fluorite-type In₂Pt, substitutional aluminum on the indium site (Al_{In}), 1 in 16 by PBEsol -> ΔE_sub -0.33 eV
PbSe [No. 63] by rev-vdW-DF2 -> atomic volume 28.7 Å^3/atom [experiment: PbSe (Fm-3m): volume = 28.67 Å³/atom (298 K, diffraction)]
Ga₄Li₂PtRh [No. 166], neutral lithium-site vacancy (V_{Li}), 32-atom cell, from the pure elements by vdW-DF2 (remark: doubtful: it includes the strain energy of another functional's geometry) -> E_f 0.10 eV
S₃SeTaW [No. 156], neutral sulfur-site vacancy (V_{S}) (site 2 of 6), 36-atom cell by r²SCAN+D3(BJ) -> mean radial displacement of the defect's first coordination shell (positive outward) -0.008 Å, largest atomic shift in the host crystal 0.071 Å
α-GeSe, isolated sheet, 2 layers by rev-vdW-DF2 -> electron affinity 3.70 eV [experiment: GeSe (Pnma): electron affinity = 4.27 eV (ionisation energy less the band gap)]
CdHgTe₃Zn [No. 8], (0 1 0) slab, 9.2 Å film by HSE06@PBE -> electron affinity 3.82 eV
Ga₃InSSe₃ [No. 156], substitutional cadmium on the gallium site (Cd_{Ga}) (site 1 of 3), 8.33% Cd by r²SCANh+D4 (remark: doubtful) -> M_tot per cell 0.500 μB, maximum site-projected spin moment 0.052 μB
Al₃BN₄, isolated sheet by PBEsol (remark: doubtful: it includes the strain energy of another functional's geometry) -> E_mix (reference: BN and AlN sheets of the same type) 192.9 meV atom⁻¹
CaIn₄La₃ [No. 107] by PBEsol -> E_form -0.54 eV atom⁻¹
MnS [No. 119], neutral manganese-site vacancy (V_{Mn}), under +2% of biaxial strain in the (001) plane, 32-atom cell, Mn-rich by PBE -> E_f 2.39 eV
SrGaAl [P-6m2], (11-20) surface, 10.9 Å film by PBEsol -> surface energy σ 1.09 J m⁻²
γ-Si3N4 [Fd-3m], Ga substituting for Si (4-fold site), 1 in 12 by GFN1-xTB (tight binding) -> calculated maximum bandgap in the neighbourhood of the Fermi energy 4.128 eV, calculated gap between the highest occupied and lowest unoccupied levels 0.000 eV [experiment: undoped Si3N4 (cubic spinel, Fd-3m): band gap = 4.8 eV (powder, soft X-ray absorption and emission spectroscopy)]